compound; space group; system; theory; remark; result; experimental value
Cs₂Pt₃Te₄; No. 69; -; r2SCAN; -; hole effective mass m_h* harmonically averaged over directions 0.882 m_0; -
Cr₄AgZnTe₂Se₆; No. 160; -; PET-OMat-S (machine-learned potential); -; "polycrystalline transverse sound velocity 1.954 km s⁻¹; elastic-constant Debye temperature T_D 230.4 K"; -
Mn₃WO₆; No. 148; -; r2SCAN; not the ground state; largest on-site spin moment 4.266 μ_B; Mn3WO6 (Ni3TeO6-type, R3): ordered moment = 4.2 μB (for Mn, 5 K, neutron powder diffraction)
EuAgSeF; No. 129; -; HSE06; doubtful: it includes the strain energy of another functional's geometry; formation energy -2.13 eV/atom; -
LiFeAl₂O₆; No. 12; Mn-for-Fe substitution, site fraction 1/5; N12; "not the ground state; doubtful"; calculated largest spacing between adjacent energy levels near the Fermi level 0.224 eV; -
Zr₃Zn₄Se; No. 140; Mg-for-Zn substitution, site fraction 1/16; HSE06; -; DOS near E_F (about ±0.4 eV) 0.415 states/eV per atom; -
Ba₂P₇Br; No. 11; As-for-P substitution (site 5 of 5), site fraction 1/28; PBEsol; doubtful: the cell isn't fully relaxed; "calculated largest spacing between adjacent energy levels near the Fermi level 1.233 eV; calculated energy of the lowest unoccupied state relative to the highest occupied state 1.233 eV"; -
HfZrNb2Si2; I4mm; (100) surface, 5.7 Å film; PBEsol; -; DOS near E_F (about ±0.2 eV) 1.050 states/eV per atom; -